{"formula": "Ga2O3", "sg": "Ia-3", "case": "temperature: 300, bands: hse06, carriers: electrons, doping: 19", "experiment": "Ga2O3 (monoclinic, C2/m): band gap 4.9 eV", "xc": "derived from HSE06 and from r²SCAN's bands fitted to HSE06's (with spin-orbit coupling)", "bandgap calculated with spin–orbit coupling (SOC) [eV]": 4.32}
{"formula": "Li5Cu3Ti3GeO12", "sg": "P-1", "xc": "r²SCANh", "bandgap calculated with spin–orbit coupling (SOC) [eV]": 2.34, "density [g/cm3]": 4.50, "E_compound − E_competing phases [meV per atom]": 12}
{"formula": "perovskite barium metastannate", "experiment": "band gap 3.2 eV (perovskite)", "xc": "derived from HSE06 and from r²SCAN's bands fitted to HSE06's (with spin-orbit coupling)", "bandgap calculated with spin–orbit coupling (SOC) [eV]": 2.51}
{"formula": "Sr2RuC18H18Br2Cl4", "sg": "P-1", "xc": "HSE06 hybrid DFT", "bandgap calculated with spin–orbit coupling (SOC) [eV]": 2.44}
{"formula": "TmY7Ac8O24", "sg": "P1", "xc": "HSE06 hybrid DFT", "remark": "4f levels left out", "bandgap calculated with spin–orbit coupling (SOC) [eV]": 5.18}
{"formula": "Cs8TlPb6BiO12", "sg": "P1", "xc": "HSE06 hybrid DFT", "bandgap calculated with spin–orbit coupling (SOC) [eV]": 1.69, "density [g/cm3]": 6.18, "E_compound − E_competing phases [meV per atom]": 10}
{"formula": "CdGa18P18S", "sg": "P1", "xc": "r²SCANh", "bandgap calculated with spin–orbit coupling (SOC) [eV]": 2.24, "E_compound − E_competing phases [meV per atom]": 34}
{"formula": "ordered Ga1.5Al0.5O3", "sg": "R3", "case": "temperature: 300, carriers: electrons, doping: 19", "experiment": "Ga1.5Al0.5O3 (alloy, monoclinic beta, C2/m): band gap 5.15 eV (film, XPS energy loss onset)", "xc": "r²SCAN's bands with HSE06's correction to the gap (with spin-orbit coupling)", "bandgap calculated with spin–orbit coupling (SOC) [eV]": 5.22}
{"formula": "In2Al2GeTe4", "sg": "C2", "case": "temperature: 600, carriers: electrons, doping: 19", "xc": "r²SCAN's bands with HSE06's correction to the gap (with spin-orbit coupling)", "bandgap calculated with spin–orbit coupling (SOC) [eV]": 1.77}
{"formula": "GaSiO2N", "sg": "C2/m", "case": "temperature: 300, bands: hse06, carriers: electrons, doping: 19", "xc": "derived from HSE06 and from r²SCAN's bands fitted to HSE06's (with spin-orbit coupling)", "bandgap calculated with spin–orbit coupling (SOC) [eV]": 5.07}
{"formula": "SbBr3", "sg": "Pnma", "xc": "derived from HSE06 and from r²SCAN's bands fitted to HSE06's (with spin-orbit coupling)", "bandgap calculated with spin–orbit coupling (SOC) [eV]": 3.72}
{"formula": "HgTe6", "sg": "C2", "case": "temperature: 300, carriers: electrons, doping: 19", "xc": "r²SCAN's bands with HSE06's correction to the gap (with spin-orbit coupling)", "bandgap calculated with spin–orbit coupling (SOC) [eV]": 1.01}
{"formula": "Rb16PdGe7Cl46", "sg": "I4/mmm", "xc": "HSE06 hybrid DFT", "bandgap calculated with spin–orbit coupling (SOC) [eV]": 2.64}
{"formula": "MgBeMn2Ga3AlMo3O16", "sg": "P3m1", "xc": "HSE06 hybrid DFT", "bandgap calculated with spin–orbit coupling (SOC) [eV]": 2.34, "density [g/cm3]": 5.43, "E_compound − E_competing phases [meV per atom]": 35}
{"formula": "Ca9Sn3Si4O16I8", "sg": "P1", "xc": "HSE06 hybrid DFT", "bandgap calculated with spin–orbit coupling (SOC) [eV]": 4.29}
{"formula": "La13Bi11O24Se12", "sg": "Amm2", "xc": "HSE06 hybrid DFT", "bandgap calculated with spin–orbit coupling (SOC) [eV]": 2.38, "density [g/cm3]": 7.73, "E_compound − E_competing phases [meV per atom]": 4}
{"formula": "LiCu5HfWTe8", "sg": "Imm2", "xc": "HSE06 hybrid DFT", "bandgap calculated with spin–orbit coupling (SOC) [eV]": 1.10, "E_compound − E_competing phases [meV per atom]": 34}
{"formula": "ordered PbZr0.75Ti0.25O3", "sg": "Cm", "xc": "HSE06 hybrid DFT", "bandgap calculated with spin–orbit coupling (SOC) [eV]": 3.77, "density [g/cm3]": 7.84}
{"formula": "mercury(II) sulfide (HgS)", "sg": "Pnma", "case": "temperature: 600, carriers: electrons, doping: 19", "experiment": "HgS (cinnabar (alpha), P3121): band gap 2.1 eV (direct)", "xc": "r²SCAN's bands with HSE06's correction to the gap (with spin-orbit coupling)", "bandgap calculated with spin–orbit coupling (SOC) [eV]": 2.59}
{"formula": "wurtzite gallium mononitride", "experiment": "band gap 3.4 eV (wurtzite, at Γ)", "xc": "derived from HSE06 and from r²SCAN's bands fitted to HSE06's (with spin-orbit coupling)", "bandgap calculated with spin–orbit coupling (SOC) [eV]": 3.19}
{"formula": "La4MgAl2SiO12", "sg": "R-3", "xc": "HSE06 hybrid DFT", "bandgap calculated with spin–orbit coupling (SOC) [eV]": 5.39}
{"formula": "RuInGa2", "sg": "P21/c", "case": "temperature: 300, carriers: holes, doping: 19", "xc": "r²SCAN's bands with HSE06's correction to the gap (with spin-orbit coupling)", "bandgap calculated with spin–orbit coupling (SOC) [eV]": 0.67}
{"formula": "Sr6CoAl2Ta3O18", "sg": "Immm", "xc": "HSE06 hybrid DFT", "bandgap calculated with spin–orbit coupling (SOC) [eV]": 4.21}
{"formula": "MgHg3As16", "sg": "P-1", "case": "temperature: 600, carriers: electrons, doping: 19", "xc": "r²SCAN's bands with HSE06's correction to the gap (with spin-orbit coupling)", "bandgap calculated with spin–orbit coupling (SOC) [eV]": 0.79}
{"formula": "Mg2Ga2(CN2)5", "sg": "P-1", "xc": "r²SCANh", "bandgap calculated with spin–orbit coupling (SOC) [eV]": 3.99, "E_compound − E_competing phases [meV per atom]": 147}